HSE06 run on rock-salt PbTe (Fm-3m), (110) surface, 9.2 Å film finished: calculated Eg (direct) = 1.423 eV; vs expt.: bulk PbTe (rocksalt, Fm-3m): smallest direct gap 0.32 eV (300 K, direct)
PBE run on cubic KSF finished: volume per atom = 15.7 A^3/atom; vs expt.: volume 14.47 Å³/atom (diffraction)
PBE run on NiPdSi (F4̄3m), (110) surface, 5.9 Å film finished: average distance from each atom to its closest neighbor = 2.346 Å, slab thickness between the outermost nuclei = 3.897 Å, shortest nearest-neighbor distance = 2.317 Å
LDA run on cubic Cs3AlF6 (Fm-3m), (110) surface, 9.8 Å film finished: electron affinity χ = 1.95 eV
SevenNet-l3i5 (machine-learned potential) run on Lu₂AlGaB₈ (Amm2) finished: volume per atom = 10.0 A^3/atom
LDA run on Ga2TeSe (P63mc), sheet, 1 layer finished: average electron effective mass = 0.15 m₀
PBE run on MnFe₃Co₄B₄ (Amm2) (remark: doubtful: it includes the strain energy of another functional's geometry) finished: mixing energy relative to FeCoB and MnCoB in the Fmmm structure = 1.965 meV/atom
r2SCAN run on PdNiSi₂ (Pmn2₁), (100) surface, 5.1 Å film finished: surface energy = 1.56 J/m^2
r2SCAN run on TaNbO5 (P1) finished: heat of formation = -2.93 eV per atom
r2SCAN run on Cu3TaSe2S2 (Cmm2) finished: static dielectric constant ε0 = 6.5
LDA run on NbWO₄ (Cmmm), (100) surface, 6.9 Å film finished: mean density of states in a window of roughly ±0.2 eV centred on EF = 0.730 states/eV per atom
PBEsol+D3(BJ) run on Ge2CO2 (I-4m2), sheet, 2 layers finished: ionization potential = 7.46 eV
SCAN run on 6R-calcium disilicide, point defect Sr_Ca, 1 in 8 finished: mean density of states in a window of roughly ±0.4 eV centred on EF = 0.144 states/eV per atom
revTPSS run on WP (I41md), Se substituting for P, 1 in 18 finished: mean density of states in a window of roughly ±0.4 eV centred on EF = 0.507 states/eV per atom
PET-OMat-S+D3(BJ) (machine-learned potential) run on SnPt3S6Se2 (P3m1), Cl substituting for Se (site 2 of 2), 1 in 6 finished: substitution energy = 0.17 eV
r2SCAN run on CaZnBiF (P4/nmm), (100) surface, 6.3 Å film finished: average distance from each atom to its closest neighbor = 2.463 Å, slab thickness between the outermost nuclei = 5.139 Å, shortest nearest-neighbor distance = 2.188 Å
PBE run on CuAu-ordered InGaP2 (P-4m2) (remark: doubtful: it includes the strain energy of another functional's geometry) finished: mixing energy relative to InP and GaP in the F4̄3m structure = 25.24 meV/atom
PBE+D3(BJ) run on rock-salt indium monophosphide, neutral point defect In_P, 32-atom cell finished: mean density of states in a window of roughly ±0.4 eV centred on EF = 0.372 states/eV per atom
PBE run on MgCdZn2O4 (Pm) (remark: doubtful) finished: average electronic part of the relative permittivity = 5.086
PBEsol run on beta-gallium mononitride, (110) surface, 9.5 Å film finished: average distance from each atom to its closest neighbor = 1.903 Å, slab thickness between the outermost nuclei = 8.013 Å, shortest nearest-neighbor distance = 1.842 Å
rev-vdW-DF2 run on B1 hafnium(III) nitride, (001) surface, 9.1 Å film finished: electron work function = 2.83 eV; vs expt.: HfN (Fm-3m): work function 3.7 eV
WC run on titanium monosilicide (Cmmm), (100) surface, 9.0 Å film (remark: doubtful: it includes the strain energy of another functional's geometry) finished: surface energy = 1.70 J/m^2
r2SCAN run on Zr₄C₃N (Pm3̄m) finished: volume per atom = 12.8 A^3/atom
LDA run on BaCu₂As₂ (I4/mmm), (100) surface, 10.5 Å film finished: electron work function = 4.12 eV
MACE-MPA-0 (machine-learned potential) run on RhCo (Amm2) finished: volume per atom = 12.9 A^3/atom
PBEsol run on SnSi₅C₆ (P3m1), point defect B_C (site 1 of 6), 1 in 18 (remark: doubtful) finished: total magnetization of the cell = 0.044 Bohr magnetons, largest on-site spin moment = 0.006 Bohr magnetons
LDA run on GaAlN2 (Cm), neutral N vacancy (site 3 of 6), 24-atom cell (remark: doubtful) finished: total magnetization of the cell = 0.179 Bohr magnetons, largest on-site spin moment = 0.022 Bohr magnetons
PBE run on Al₄P₃As (P4̄m2), under +1.5% of biaxial strain in the (001) plane finished: calculated max. energy gap near EF = 1.436 eV, calculated occupied-unoccupied gap = 1.436 eV
PBE run on Li₄Mg₂PbSn (R3̄m), neutral point defect Li_Sn, 32-atom cell finished: mean density of states in a window of roughly ±0.4 eV centred on EF = 0.271 states/eV per atom
MACE-MPA-0 (machine-learned potential) run on Cd4S3Te (R-3m), Ga substituting for Cd (next to 6 S), 1 in 16 finished: substitution energy = 0.36 eV
HSE03 run on trilithium arsenide (Fm3̄m) finished: calculated energy band gap = 1.62 eV
LDA run on Ga₂Al₂SiO₈ (C2/m) finished: direction-averaged hole mass mh (harmonic mean) = 3.341 m₀